We ran rev-vdW-DF2 on AuSCl (P-1) and found that its V/N is 24 Å³/atom. When Nb4AlC2 (P63/mmc) is calculated with r²SCAN, the V/N is 14 Å³/atom. When GdSbTe3 (R3m) is calculated with r2SCAN+rVV10, the V/N is 34 Å³/atom. When YNiGa4 (Cmcm) is calculated with r²SCAN, the V/N is 17 Å³/atom. When Mg3VO4 (P2/c) is calculated with r2SCAN+U, the V/N is 10 Å³/atom. We ran r²SCAN on LaPd2Si2 (C2/c) and found that its V/N is 19 Å³/atom. When Li6MgAl2 (Pnnm) is calculated with r²SCAN, the V/N is 17 Å³/atom. We ran r2SCAN+rVV10 on Pr2SiO4(CN2) (P-1) and found that its V/N is 13 Å³/atom. When CaIrB (Pnma) is calculated with r²SCAN, the V/N is 19 Å³/atom. We ran r2SCAN+rVV10 on Mg3TeSe2 (Cmc21) and found that its V/N is 28 Å³/atom. We ran r²SCAN on Cu3TaTe2Se2 (Cmm2) and found that its V/N is 25 Å³/atom. Measurements on Cl (P42/ncm) find a volume of 28.03 Å³/atom (diffraction). We ran HSE06 on chlorine (Cmce) and found that its V/N is 37 Å³/atom.